First-principles data

Formula  Symmetry  Case  experimental value  Functional  Remark  Calculated band gap [eV]
InScO3 (indium scandium oxide)  P63/mmc  -  -  PBEsol  -  2.49
chalcopyrite BeSnAs2  -  +1% uniaxial strain along [110], other dimensions held  -  PBE0@PBE  -  1.77
Zr2Ta3 intermetallic  R-3m  -  -  PBEsol  -  0.00
Li2Sn2C3 (lithium tin carbide)  R3m  +0.8% biaxial strain in the (0001) plane  -  PBE+D3  -  0.00
CuSe2O5  C2/c  -0.75% biaxial strain in the (010) plane  -  rev-vdW-DF2  not the ground state; doubtful: the gap is so narrow that the bands may be crossed or inverted  0.03
AlH3  R-3c  -  optical gap = 3.72 eV (powder, UV-vis diffuse reflectance absorption edge)  r²SCANh  -  3.40
Rb2MgZnF6 (rubidium magnesium zinc fluoride)  P4/mmm  -0.75% biaxial strain in the (001) plane  -  HSE06@PBE  -  7.11
Hg6SSe2Te3  P3m1  -  -  LAK  -  0.00
InGaO3 (indium gallium oxide)  P63/mmc  -  InGaO3 (β-Ga2O3 type, C2/m): band gap = 3.3 eV (approximate)  PBE0  -  3.65
AlB3N4  P3m1  +1% biaxial strain in the (11-20) plane  -  GFN1-xTB (tight binding)  -  0.96
Ca2PdO2Cl2  I4/mmm  -  -  PBEsol  -  0.00
TiNi intermetallic  Pmma  at 9 GPa  TiNi (phase not stated) at ambient pressure: band gap = 0 eV (metallic, no gap)  PBEsol  -  0.00